Simulation summary

[DFT-HSE06] cubic ordered SnSe0.25S0.75 (space group Pm-3m) (remark: doubtful: the step to a band edge, which was taken from another method's bands, may not hold here): calculated band gap = 0.00 eV [measured: SnSe0.25S0.75 (alloy, orthorhombic, Pnma): smallest direct gap = 1.2 eV (film, UV-Vis transmission)]
[HSE06@PBE] orthorhombic Ta2O5 (tantalum(V) oxide) (space group Cmmm): calculated widest gap near the Fermi level = 3.940 eV, calculated gap between filled and empty levels = 3.940 eV [measured: Ta2O5 (phase not stated): band gap = 4.0 eV (n-type)]
[DFT-HSE06] (11-20) trigonal Cd3SSeTe surface (space group P3m1), 4.4 Å film: calculated band gap = 2.83 eV
[PW91] triclinic Hf2ZrSnSe8 (space group P1) (remark: doubtful: it includes the strain energy of another functional's geometry): energy of mixing from HfZrSe4 and HfSnSe4 in the Pc structure = 9.610 meV/atom
[DFT (LDA)] trigonal HfSSe (space group P-3m1), phosphorus incorporated on the sulfur sublattice, 12.5% P: calculated gap between filled and empty levels = 0.000 eV
[PBE+D3(BJ)] PdTiMoS6 (space group Cm), As substituting for S (site 4 of 6), 1 in 18: density of states within about 0.4 eV of the Fermi level = 0.283 states/eV per atom
[DFT-PBE] tetragonal WGeSi (space group I4mm), neutral germanium vacancy, under -1% of biaxial strain in the (001) plane, 27-atom cell, from the pure elements: formation energy = 1.58 eV
[DFT-PBEsol] (001) CrB-type nickel monoboride surface, 8.9 Å film: work function = 5.28 eV
[DFT-r2SCAN] tetragonal Ge2Si (space group I-4m2): lattice constant a = 3.952 Å, lattice constant c = 16.74 Å
[DFT (LDA)] Ra (space group Im-3m), (110) surface, 17.9 Å film: work function = 2.52 eV
[HSE06@PBE] CdZnSe2 (space group R3m), (11-20) surface, 4.1 Å film: electron affinity = 3.44 eV
[DFT-HSE06] tetragonal GeO2 (germanium oxide) (space group P43212), (100) facet, 7.5 Å film: electron affinity = 4.48 eV
[PBE0@PBE] (001) cubic CsO4Cl surface, 16.2 Å film: electron affinity = 0.68 eV
[DFT-PBEsol] tetragonal HfNi2Si2 (space group I4/mmm), antimony incorporated on the silicon sublattice, 1 in 10: density of states within about 0.4 eV of the Fermi level = 0.495 states/eV per atom
[DFT (LDA)] InAlPSb (space group P3m1), Pb substituting for In, 1 in 9 (remark: doubtful: it includes the strain energy of another functional's geometry): substitution energy = 1.09 eV
[DFT-r2SCAN] monoclinic Ta4W2CN5 (space group Pm), oxygen incorporated on the nitrogen sublattice (site 5 of 5), 1 in 10: density of states within about 0.4 eV of the Fermi level = 0.320 states/eV per atom